DFT results

| Formula | Symmetry | System | expt. | Functional | Remark | Volume [Å³ per atom] |
|---|---|---|---|---|---|---|
| Hf2TaC2N | P-3m1 | - | - | GGA-PBEsol | - | 11.5 |
| PdAs2 | Pa-3 | - | volume = 17.87 Å³/atom (diffraction) | GGA-PBEsol | - | 18.0 |
| D022-TiGa3 | - | - | volume = 15.75 Å³/atom (diffraction) | r²SCAN | - | 15.4 |
| TiTaRuAl | P4mm, #99 | - | - | PET-MAD-S 1.6 (machine-learned potential) | - | 15.7 |
| AlGaP2 | P-4m2, #115 | - | - | MS2 | - | 20.6 |
| CaCu5 | P6/mmm, #191 | - | - | GGA-PBE | - | 15.3 |
| Ti2Ag | I4/mmm, #139 | - | - | EAM (force field) | - | 17.9 |
| In2GaN3 | P-3m1, #164 | +1% (0001) biaxial strain | - | GFN1-xTB (tight binding) | - | 13.2 |
| GaAl2P3 | I-4m2 | +1.6% uniaxial strain along [001] | - | GGA-PBEsol | - | 20.5 |
| bcc Mo | - | at 7.5 gigapascals | Mo (Im-3m) at ambient pressure: volume = 15.58 Å³/atom (diffraction) | GGA-PBEsol | - | 14.9 |
| Al | Fm-3m, #225 | +0.75% (001) biaxial strain | unstrained Al (Fm-3m): volume = 16.60 Å³/atom (diffraction) | GGA-PBEsol | doubtful: the k-mesh, or the interpolation on it, may be too coarse | 16.4 |
| rock-salt HfC | Fm-3m | at 4 GPa | - | GGA-PBEsol | - | 12.0 |
| cubic diamond (C) | - | at 9 gigapascals | C (Fd-3m) at ambient pressure: volume = 5.67 Å³/atom (293 K, diffraction) | r²SCAN | - | 5.5 |
| ceria (CeO2) | Fm-3m, #225 | at 2 gigapascals | CeO2 (Fm-3m) at ambient pressure: volume = 13.19 Å³/atom (295 K, diffraction) | GGA-PBEsol | - | 13.0 |
| TiTaMo2 | Fm-3m, #225 | - | - | r²SCAN | - | 16.2 |
| B2 CuPd | - | - | volume = 13.34 Å³/atom (diffraction) | r²SCAN | - | 13.2 |